{"formula": "AuGa₂LaRu", "sg": "P4/nmm, No. 129", "xc": "MACE-MPA-0 (machine-learned potential)", "remark": "doubtful: it relaxed to a cell whose proportions differ from the given one's by over 8%", "formation energy per atom [eV/atom]": -0.6}
{"formula": "MgAl2GeO6", "sg": "P-3m1", "case": "on the lattice of MgAl2SnO6", "xc": "B3PW91", "computed energy gap [eV]": 0.8}
{"formula": "CuO₃Y", "sg": "R3̄c, No. 167", "xc": "SevenNet-l3i5 (machine-learned potential)", "remark": "without LO-TO splitting", "ω_max(Γ) [cm^-1]": 551}
{"formula": "Be₂Hf", "sg": "P6/mmm, No. 191", "case": "uniaxial strain ε = +1.5% along [112̄0]", "xc": "r2SCAN", "mean atomic volume [Å3/atom]": 13}
{"formula": "Hf₃N₄Zr₂", "sg": "C2/m, No. 12", "case": "pressure: 5 GPa", "xc": "MS-B86bl", "N(E) within ~0.2 eV of EF [states/eV per atom]": 0.346}
{"formula": "C₃Ti₂W₂", "sg": "R3̄m, No. 166", "xc": "MS1", "N(E) within ~0.2 eV of EF [states/eV per atom]": 0.498}
{"formula": "S", "sg": "R-3m", "case": "at 1.5 GPa", "xc": "rev-vdW-DF2", "mean atomic volume [Å3/atom]": 20, "experimental value": "S (Fddd) at ambient pressure: volume = 25.52 Å³/atom (diffraction)"}
{"formula": "MnO₄Pt", "sg": "C2/m, No. 12", "xc": "rev-vdW-DF2", "computed energy gap [eV]": 0.6}